{"formula": "AlTi7N8", "sg": "Fm-3m", "xc": "r2SCAN+rVV10", "calculated bandgap energy [eV]": 0.0}
{"formula": "arsenopyrite-type RuSbTe", "sg": "P21/c", "xc": "HSE", "calculated bandgap energy [eV]": 1.1, "measured": "band gap = 0.5 eV (thermal gap, from data above 500 K, resistivity vs temperature)"}
{"formula": "Al2SnO5", "sg": "Cmcm", "xc": "r2SCAN0", "calculated bandgap energy [eV]": 6.5}
{"formula": "delafossite copper gallium oxide", "xc": "r2SCANh", "calculated bandgap energy [eV]": 2.2, "measured": "band gap = 2.55 eV (powder, optical absorption)"}
{"formula": "rock-salt RbBr", "sg": "Fm-3m", "xc": "HSE", "calculated bandgap energy [eV]": 5.5, "measured": "band gap = 7.2 eV (NaCl structure)"}
{"formula": "inverse trirutile Mn2TeO6", "sg": "P42/mnm", "xc": "r2SCAN+U", "calculated bandgap energy [eV]": 1.1}
{"formula": "Mg4Te3S", "sg": "Pmm2", "xc": "HSE06+D3", "calculated bandgap energy [eV]": 2.7}
{"formula": "strontium hexafluorosilicate", "sg": "Fm-3m", "xc": "HSE", "calculated bandgap energy [eV]": 9.4}
{"formula": "MgBe8Cd7Ge16P32", "sg": "I-4", "xc": "r2SCANh", "calculated bandgap energy [eV]": 1.8}
{"formula": "Y24Al7WO48", "sg": "P1", "xc": "HSE", "calculated bandgap energy [eV]": 2.5}
{"formula": "Zn2Sn2Sb3As", "sg": "C2", "xc": "r2SCAN+rVV10", "remark": "without spin-orbit coupling", "calculated bandgap energy [eV]": 0.1}
{"formula": "TbAgGa2", "sg": "Pnma", "xc": "HSE", "remark": "4f levels left out", "calculated bandgap energy [eV]": 0.0}
{"formula": "Sb2Te2S", "sg": "R-3m", "case": "start: HSE06", "xc": "GW (G0W0 from HSE06)", "calculated bandgap energy [eV]": 0.2}
{"formula": "MgZn2Te3", "sg": "Imm2", "xc": "HSE", "calculated bandgap energy [eV]": 2.5}
{"formula": "spinel zinc ferrite", "xc": "r2SCAN+rVV10", "calculated bandgap energy [eV]": 1.3, "measured": "optical gap = 1.9 eV"}
{"formula": "(NH4)2C4O6N8·2H2O", "sg": "P-1", "xc": "GW (G0W0 from r2SCAN)", "calculated bandgap energy [eV]": 3.7}